Task: estimate the PET-OMAD-S (machine-learned potential) result for ZnCd3O4 [Pm-3m].
Answer: V/N 12.3 A^3/atom

Q: What does LDA give for BeZnSeTe [P3m1] (-1.5% equibiaxial strain in (0001))?
A: The V/N is 20.9 A^3/atom.

Q: What does PET-OMat-S (machine-learned potential) give for CaCP2 [R-3m]?
A: The V/N is 27.5 A^3/atom.

Task: estimate the PET-OMAD-S (machine-learned potential) result for InAl3As4 [P-43m].
Answer: V/N 24.1 A^3/atom

Q: What does Stillinger-Weber (force field) give for CdHgS2 [R3m]?
A: The V/N is 25.0 A^3/atom.

Task: estimate the PBE result for cubic perovskite BaRuO3 [Pm-3m] (remark: doubtful).
Answer: V/N 13.5 A^3/atom
As measured, BaRuO3 (R-3m) has a volume of 13.78 Å³/atom (diffraction).

Task: estimate the PBE+D3(BJ) result for CdZnSe2 [P-4m2] (uniaxial [001] strain of -3%).
Answer: V/N 25.2 A^3/atom

Q: What does r²SCAN give for TaMoC2 [P-6m2]?
A: The V/N is 10.9 A^3/atom.

Task: estimate the PBEsol result for MgZnO2 [R-3m] (-1.5% equibiaxial strain in (11-20)).
Answer: V/N 9.4 A^3/atom

Task: estimate the PBE+D3(BJ) result for c-BN (+0.5% equibiaxial strain in (001)).
Answer: V/N 5.9 A^3/atom
Measurements on unstrained BN (F-43m) find a volume of 5.91 Å³/atom (diffraction).

Q: What does EAM (force field) give for Zr2Ni [I4/mcm] (+1.2% uniaxial strain along [100])?
A: The V/N is 17.8 A^3/atom.
Experiment gives unstrained Zr2Ni (I4/mcm) a volume of 18.32 Å³/atom (diffraction).

Task: estimate the PBEsol result for tiemannite (HgSe).
Answer: V/N 29.0 A^3/atom
When it is measured, the volume is 27.98 Å³/atom (diffraction).

Task: estimate the PBEsol result for CdMgSe2 [R3m].
Answer: V/N 27.2 A^3/atom

Task: estimate the PBEsol result for BaIr2P2 [I4/mmm].
Answer: V/N 19.4 A^3/atom
When BaIr2P2 (I4/mmm) is measured, the volume is 19.58 Å³/atom (diffraction).

Task: estimate the r2SCAN+D3(BJ) result for LiH [Fm-3m] (at 20 GPa).
Answer: V/N 5.7 A^3/atom
In the lab, LiH (Fm-3m) at ambient pressure shows a volume of 8.16 Å³/atom (diffraction).

Q: What does bond-order (force field) give for zinc-blende CdTe [F-43m]?
A: The V/N is 34.1 A^3/atom.
In experiments on it, the volume is 34.01 Å³/atom (diffraction).